Simulation summary

Calculations on the (11-20) surface of NaNCO in R3m (8.6 Å slab) with DFT (r2SCAN) yield an ionisation energy of 6.38 eV.
Calculations on a sheet of Ga2TeSe in R3m (1 layer) with PBE+D3(BJ) (remark: doubtful) yield an ionisation energy of 5.05 eV.
Calculations on the (0001) surface of β-Si3N4 in P63/m (5.9 Å film) with DFT (LDA) yield an ionisation energy of 6.61 eV.
With DFT (LDA), we obtain for the (11-20) surface of SrCaBr4 in R-3m (7.8 Å film) an ionisation energy of 5.40 eV.
With DFT (r2SCAN), we obtain for the (11-20) surface of ScAlN2 in R3m (11.5 Å slab) an ionisation energy of 4.22 eV.
Calculations on the (10-10) surface of 2H-gallium phosphide (13.3 Å slab) with DFT-PBEsol yield an ionisation energy of 5.20 eV. Measurements on GaP (F-43m) find an ionisation energy of 6 eV (approximate).
With DFT-PBE, we obtain for the (11-20) surface of CuInO2 (copper indium oxide) in P3m1 (5.2 Å slab) an ionisation energy of 4.65 eV.
Calculations on a 2D form of WMoSe4 in Pmmn (layer number N = 1) with optB88-vdW yield an ionisation energy of 5.32 eV.
With hybrid DFT (HSE06), we obtain for the (100) surface of ScAlO3 in C2/m (12.5 Å film) an ionisation energy of 7.59 eV.
With WC, we obtain for the (11-20) surface of In3Al2P3As2 in R3m (8.3 Å slab) an ionisation energy of 5.20 eV.
Calculations on the (1 0 0) surface of Hg5S2Se2Te in Imm2 (4.3 Å slab) with DFT-PBEsol yield an ionisation energy of 5.14 eV.
With PBE+D3(BJ), we obtain for the (11-20) surface of Hg2SeTe in P3m1 (8.9 Å slab) an ionisation energy of 5.11 eV.
Calculations on the (0 0 1) surface of α-lead fluoride in Pnma (11.5 Å slab) with DFT-PBEsol yield an ionisation energy of 6.33 eV.
With HSE06@PBE, we obtain for a (110)-oriented film of MgTe (magnesium telluride) (with a thickness of about 12 Å) an ionisation energy of 5.16 eV.
With HSE06@PBE, we obtain for the (11-20) surface of MgZnO2 in P-6m2 (7.0 Å film) an ionisation energy of 6.18 eV.
With HSE06@PBE, we obtain for O-site P in a sheet of SnO2 (tin dioxide) (doped with 7.14% phosphorus) (remark: doubtful) an ionisation energy of 7.69 eV.
With r2SCAN+SOC, we obtain for the (100) surface of LaBC in I4mm (8.0 Å film) an ionisation energy of 1.92 eV.
With DFT (r2SCAN), we obtain for the (11-20) surface of AlGaO3 in R3c (9.7 Å slab) an ionisation energy of 7.35 eV.
With HSE03, we obtain for a 2D form of Sb2Se3 (antimony selenide) in Pnma (2 ML) an ionisation energy of 5.25 eV. Experiment gives Sb2Se3 (orthorhombic, Pbnm setting, Pnma) an ionisation energy of 5.13 eV ((100) face, XPS valence band edge and secondary electron cut-off).
With DFT-PBE, we obtain for the (11-20) surface of InAlPSb in P3m1 (6.4 Å slab) an ionisation energy of 4.92 eV.
With DFT-PBEsol, we obtain for the (001) surface of rock-salt CaO in Fm-3m (9.6 Å film) an ionisation energy of 4.09 eV.
With DFT-PBEsol, we obtain for the (1 0 0) surface of ZrO2 (zirconia) in P42/nmc (5.4 Å slab) an ionisation energy of 4.75 eV.
Calculations on a 2D form of Sb2Se2Te in R3m (3 ML) with DFT (LDA) (remark: doubtful) yield an ionisation energy of 5.45 eV.
Calculations on the (0 0 1) surface of LuAgSe2 in P212121 (6.7 Å slab) with DFT (r2SCAN) yield an ionisation energy of 6.49 eV.